Calculated properties

Formula, Symmetry, System, Functional, Remark, Result, experiment
Mg4Au3Bi, "R-3m, #166", -, HSE06 hybrid DFT, -, density of states within about 0.4 eV of the Fermi level 0.242 states/eV per atom, -
Sr5N2Se2, "C2/m, #12", "(110) surface plane, 9.2 Å film", HSEsol, -, calculated smallest direct gap 1.604 eV, -
Ti2CO, "I4_1/amd, #141", -, SCAN+rVV10, -, density of states within about 0.2 eV of the Fermi level 0.369 states/eV per atom, -
Ta4Nb5, "P-3m1, #164", "(10-10) surface plane, 8.0 Å film", HSE06 hybrid DFT, doubtful: it includes the strain energy of another functional's geometry, surface energy 2.7 J/m², -
RuAl2, Fddd, "Fe substituting for Ru, 1 in 16", HSE06 hybrid DFT, -, calculated widest gap near the Fermi level 0.626 eV; calculated gap between filled and empty levels 0.626 eV, "undoped RuAl2 (Fddd): band gap = 0.3 eV (polycrystal, 95% dense, Arrhenius fit of resistivity above 500 K)"
ordered MoSe0.5Te1.5, "C2/m, #12", "freestanding sheet, 2 layers", DFT-LDA, -, electron affinity 4.3 eV, -
InAlGaN3, "Pmn2_1, #31", -, r2SCAN meta-GGA, -, hole mass (harmonic mean over directions) 0.645 m_e; energy of mixing from InGa2N3 and InAl2N3 in the Pmn21 structure -8.876 meV/atom, -
Pb2CdSSe2, "I4mm, #107", -, GGA-PBEsol, -, calculated gap between filled and empty levels 0.000 eV, -
Li2RuSnO6, "Pnn2, #34", -, GGA-PBEsol, -, calculated band gap 0.0 eV, -
MgZr2Ti, P4/mmm, -, EAM (force field), -, lowest optical phonon at the zone centre (negative if imaginary) 92.38 cm⁻¹, -
NbMo3Se8, "P-6m2, #187", "Va(Mo)^{×} (site 1 of 2), 36-atom cell", r2SCAN+D3(BJ), -, density of states within about 0.4 eV of the Fermi level 0.446 states/eV per atom, -
ZrTi2N, "Cmmm, #65", "Va(Zr)^{×}, 36-atom cell, from the pure elements", MACE-MPA-0 (machine-learned potential), -, formation energy 3.5 eV, -
AlB2-type zirconium boride, -, "Sb(Zr), 12.5% Sb", WC, -, density of states within about 0.4 eV of the Fermi level 0.164 states/eV per atom, -
NaScS2, "R-3m, #166", "(11-20) surface plane, 5.6 Å film", GGA-PBEsol, -, calculated smallest direct gap 1.325 eV, -
SrCa2Mg3O6, C2/m, -, rigid-ion Morse (force field), -, volume 12 Å³ per atom, -
KNbO3, Amm2, "N substituting for O (5-fold site), 1 in 24", GGA-PBEsol, -, calculated widest gap near the Fermi level 1.267 eV; calculated gap between filled and empty levels 0.137 eV, -
AcLaS4, "Cm, #8", "(010) surface plane, 12.9 Å film", r2SCAN meta-GGA, -, electron affinity 2.7 eV, -
Pt3Ni, "I4/mmm, #139", "(100) surface plane, 7.7 Å film", HSE06 hybrid DFT, -, calculated band gap 0.0 eV, -
CsMgAgSe2, "C2/m, #12", "Va(Se)^{×}, 30-atom cell, from the pure elements", SevenNet-l3i5 (machine-learned potential), -, formation energy 2.5 eV, -
PdSn, -, "(110)-cut slab, about 10 Å thick", GGA-PBEsol, -, work function 4.5 eV, -
GeC7, "Cm, #8", -, r2SCAN meta-GGA, -, mean distance from Ge to its 4 nearest neighbours 1.827 Å; mean distance from C to its 4 nearest neighbours 1.654 Å, -
ordered W0.5Mo0.5Ge0.5Si1.5, "P4/mmm, #123", -, r2SCAN+rVV10, -, density of states within about 0.4 eV of the Fermi level 0.120 states/eV per atom, -
Mg3Zn5O8, R3m, "neutral Zn vacancy (site 4 of 5), 48-atom cell, from the pure elements", WC, doubtful: it includes the strain energy of another functional's geometry, formation energy 6.1 eV, -
Ti3FeIr2, "P4/mmm, #123", "(101) surface plane, 14.0 Å film", r2SCAN meta-GGA, -, work function 3.7 eV, -